Computed values

r2SCAN+rVV10 run on TlAgSe in Pnma, orthorhombic finished: density = 8.99 g/cm³, energy above competing phases = -17 meV/atom, cohesive energy = 3.05 eV/atom [measured: density 8.93 g/cm³ (TiNiSi type, X-ray diffraction)]
vdW-DF-cx run on NbPd₂Te₃ in P2₁/m, monoclinic finished: magnetic moment = 0.00 μB/atom
DFT-PBEsol run on La₄Sb₃ (111) surface in I-43d, cubic finished: surface energy = 1.01 J/m2
r2SCAN+rVV10 run on orthorhombic SnSe in Pnma, orthorhombic finished: step in the vacuum level across a free layer = 0.00 eV
DFT (r2SCAN) run on CaCu₂SiSe₂S₂ in C2, monoclinic finished: volume = 21.2 Å³/atom
HSE06 with spin-orbit coupling where it matters, over all directions run on Mg₂Ga₂O₅ in R3m, rhombohedral finished: electron effective mass = 0.30 m_e
DFT (r2SCAN) run on MnCo4 in I4/m finished: energy of the cheapest swap of two unlike atoms = -0.02 eV
the study of doping limits (r2SCAN+rVV10, against HSE06's band edges) run on Bi₄As₂S₃ in P-3m1, trigonal finished: n-type doping limit below the conduction-band bottom = 0.13 eV, p-type doping limit above the valence-band top = 0.83 eV
DFT (r2SCAN) run on Y₂PdAs₂ in P6₃mc, hexagonal finished: magnetic moment = 0.00 μB/atom
the study of doping limits (r2SCAN, against HSE06's band edges) run on ZnBeSi₂N₄ in Pc, monoclinic finished: p-type doping limit above the valence-band top = 1.83 eV, n-type doping limit below the conduction-band bottom = 1.88 eV, higher doping limit = 1.88 eV
DFT (r2SCAN) run on SrPt2 in Fd-3m finished: shear modulus = 55 GPa, Young's modulus = 146 GPa
DFT (r2SCAN) run on Ti₆Fe₇Al₁₆ in Fm-3m, cubic, neutral Ti vacancy defect, Ti-rich finished: formation energy = 2.69 eV
hybrid DFT (HSE06) run on CaTi₃O₇ in Pnma, orthorhombic finished: energy of the cheapest swap of two unlike atoms = 0.89 eV
a Pourbaix diagram (r2SCAN, with tabulated energies of ions and oxides) run on Ba₂CaTeO₆ in Fm-3m, cubic, pH: 7 finished: driving force to decompose in water at pH 7 and 1.23 V = 0.15 eV per atom, share of its atoms other than O and H that dissolve or leave as gas at pH 7 and 1.23 V = 100 %, volume of the solids with oxygen that it turns into at pH 7 and 1.23 V, over its own = 0.0
RPA, on RPBE's structures run on HfCoP in Pnma, (010) surface, sites: 2 finished: adsorption energy of CO in the RPA = -2.04 eV
r2SCANh run on Mg₁₈Zn₁₈TeSe₁₇S₁₈ in P3m1, trigonal finished: calculated band gap with spin-orbit coupling = 2.90 eV, density = 3.69 g/cm³, energy above competing phases = 26 meV/atom
DFT (r2SCAN) run on CsSbTeO6 in Imma, (121) surface (remark: may be polar) finished: surface energy = 1.29 J/m2
DFT (r2SCAN) run on SrAu₂As₄ in Fddd, orthorhombic finished: formation energy = -0.44 eV/atom
DFT (r2SCAN) run on Ti₂Cu₃ (103) surface in P4/nmm, tetragonal finished: surface energy = 2.32 J/m2
G0W0@r2SCAN (with r2SCAN's spin-orbit coupling added) run on LuAl3C3 in P63/mmc finished: calculated least direct gap by G0W0 with spin-orbit coupling = 1.99 eV, calculated excess of the least direct gap over the band gap by G0W0 with spin-orbit coupling = 1.24 eV
DFT (r2SCAN) run on SrTb₂O₄ in Pnma, orthorhombic finished: bulk modulus = 117 GPa
DFT (r2SCAN) run on Hf₃Pd₃Al₂ (114) surface in Cmcm, orthorhombic finished: work function = 4.24 eV
hybrid DFT (HSE06) run on CdInPS in Pmn21 finished: calculated band gap = 1.57 eV
DFT (r2SCAN) run on LaNbN₂ in Pnma, orthorhombic finished: density = 7.64 g/cm³, energy above competing phases = 11 meV/atom, cohesive energy = 6.44 eV/atom, states at Fermi level = 0.31 per eV per atom